Calculated properties

With PBEsol, we obtain for Ga2InScO6 in Cm, monoclinic an average distance d_avg from In to the 4 nearest atoms of 2.043 Å and an average distance d_avg from Sc to the 4 nearest atoms of 2.081 Å.

Calculations on an isolated sheet of Zr2HfS6 in C2/m, monoclinic (1 layer) with HSE06@PBE yield a theoretical direct band gap of 2.271 eV.

With PBE, we obtain for Ta2HfC3 (10-10) in P-3m1, trigonal (5.5 Å film) a near-Fermi-level density of states (DOS, window half-width ≈ 0.2 eV) of 0.540 states/eV per atom.

Calculations on Sn2AuNi in P-3m1, trigonal with PBE yield an atomic volume of 20.2 A^3/atom.

Calculations on ordered MgS0.5Se0.5 in R3m, rhombohedral with r2SCAN yield a cell length a of 4.096 Å and a lattice parameter c of 20.10 Å.

Calculations on neutral O at an interstitial site (O_i) in ordered TaW0.5Mo0.5S4 in Pmm2, orthorhombic (24-atom cell, from the pure elements) with PBE (remark: doubtful: it includes the strain energy of another functional's geometry) yield an energy of formation of -0.18 eV.

With WC, we obtain for an isolated sheet of Ga5InSe3Te2S (remark: doubtful: it includes the strain energy of another functional's geometry) a mixing energy relative to isostructural In6Se3Te2S and Ga6Se3Te2S sheets of 11.01 meV/atom.

Calculations on a Zn atom occupying a Ga lattice site (Zn_Ga) (next to 4 As) in ordered In0.5Ga0.5P0.5As0.5 in P3m1, trigonal (1 in 9) with PBEsol yield a cell length a of 4.050 Å, a lattice parameter c of 20.23 Å, a mean dopant–neighbour distance over the 4 closest atoms of 2.452 Å and a change in average atomic volume of -0.324 %.

Calculations on the (110) surface of RuRhAl2 in P4/mmm (8.4 Å film) with PBEsol yield an average nearest-neighbor distance ⟨d_NN⟩ of 2.545 Å, a slab thickness d between the centres of the outermost atoms of 6.289 Å and a smallest interatomic separation of 2.518 Å.

As measured, bulk HfO2 (P21/c) has a band gap of 5.9 eV. With LDA, we obtain for monoclinic hafnia (010) in P21/c, monoclinic (10.4 Å film) a theoretical electronic band gap of 2.19 eV.

Calculations on O substituting for C (next to 3 Nb and 3 Zr) in Nb2ZrC3 in P-3m1 (16.7% O) with WC yield a near-Fermi-level density of states (DOS, window half-width ≈ 0.4 eV) of 0.345 states/eV per atom.

Calculations on Si5C3 in P-43m, cubic with PBEsol yield a mixing energy relative to C and Si in the Fd-3m structure of 155.8 meV/atom.

Calculations on MoHfN2 (11-20) in P-6m2, hexagonal (4.5 Å film) with PBEsol yield an average nearest-neighbor distance ⟨d_NN⟩ of 2.033 Å, a slab thickness d between the centres of the outermost atoms of 2.995 Å and a smallest interatomic separation of 2.007 Å.

With HSE06, we obtain for N substituting for O (site 1 of 2) in Na2TaNbO6 in R3 (1 in 18) (remark: doubtful: the step to a band edge, which was taken from another method's bands, may not hold here) a theoretical highest occupied to lowest unoccupied eigenvalue gap of 0.000 eV.

With revPBE+D3(BJ), we obtain for PbGeO4 (010) in Cmmm, orthorhombic (13.7 Å film) (remark: doubtful: it includes the strain energy of another functional's geometry) a surface formation energy of 0.99 J m⁻².

With PBE+D3(BJ), we obtain for a neutral In-on-S antisite in In4Se3S in P3m1 (32-atom cell, from the pure elements) (remark: doubtful) an energy of formation of 2.83 eV.

Calculations on an isolated sheet of GeSe (germanium selenide) (under +0.75% of biaxial strain in its plane) with PBE yield a CBM depth below vacuum of 4.48 eV.

With PBEsol, we obtain for ordered Zr0.5Ti0.5O2 (100) in Pmn21, orthorhombic (7.9 Å film) an E_vac − E_VBM of 7.37 eV.

With PBEsol, we obtain for ordered KBr0.75Cl0.25 in Im-3m, cubic a conduction-band effective mass of 0.34 m₀.

Calculations on the (110) surface of PdNiAg2 in Pmmm (9.1 Å film) with PBE yield a workfunction of 4.74 eV.

Calculations on Al7BN8 in P3m1 with PBE yield a formation energy referenced to the P63mc phases of AlN and BN of 108.4 meV/atom.

When unstrained TiO2 (rutile, P42/mnm) is measured, the band gap is 3.0 eV (direct). Calculations on rutile TiO2 in P42/mnm (under -1% of biaxial strain in the (001) plane) with r2SCAN yield a theoretical maximum bandgap in the neighbourhood of the Fermi energy of 2.240 eV and a theoretical highest occupied to lowest unoccupied eigenvalue gap of 2.240 eV.

Calculations on an As atom occupying a Si lattice site (As_Si) in NiCo3Si8 in Pm-3m, cubic (1 in 16) with PBEsol yield a near-Fermi-level density of states (DOS, window half-width ≈ 0.4 eV) of 0.253 states/eV per atom.

Calculations on ordered Ga0.4Al0.6P (010) in Cm, monoclinic (3.9 Å film) with r2SCAN yield an E_vac − E_VBM of 6.14 eV.

Calculations on an As atom occupying a N lattice site (As_N) in wurtzite indium nitride in P63mc, hexagonal (1 in 18) with r2SCAN yield a theoretical highest occupied to lowest unoccupied eigenvalue gap of 0.000 eV.

With PBEsol, we obtain for the (001) surface of WGeSi in C2/m (18.1 Å film) a workfunction of 4.90 eV.

Calculations on a Cl atom occupying a Se lattice site (Cl_Se) in CuBiSeO in P4/nmm, tetragonal (1 in 8) with PBE yield a mean dopant–neighbour distance over the 4 closest atoms of 3.213 Å and a change in average atomic volume of 3.646 %.

With PBE+rVV10L, we obtain for a Sn atom occupying a Bi lattice site (Sn_Bi) in a sheet of BiLaO2I2 (1 in 4) a theoretical maximum bandgap in the neighbourhood of the Fermi energy of 1.344 eV and a theoretical highest occupied to lowest unoccupied eigenvalue gap of 0.000 eV.

Calculations on ordered In0.75Ga0.25P0.25As0.75 in Pmm2, orthorhombic with PBEsol yield a cell length a of 4.188 Å, a lattice parameter b of 8.399 Å, a lattice parameter c of 5.936 Å, a mass density of 5.328 g/cc, an average nearest-neighbor distance ⟨d_NN⟩ of 2.505 Å and an average distance d_avg from As to the 4 nearest atoms of 2.578 Å.

Experimentally, AlN (P63mc) has an ionisation energy of 9.5 eV (air-exposed epitaxial film, unchanged after sputter and anneal, synchrotron ARUPS). Calculations on the (110) surface of AlN in F-43m (6.2 Å film) with PBE yield an E_vac − E_VBM of 5.72 eV.

With LDA, we obtain for a (111)-oriented surface of Tl2SnCl6 (thallium hexachlorostannate) in Fm-3m, cubic (5.9 Å film) a surface formation energy of 0.14 J m⁻².

With r2SCAN, we obtain for an isolated sheet of ordered Hf0.25Zr0.75S0.5SeTe0.5 a formation energy from the elements of -1.48 eV/atom.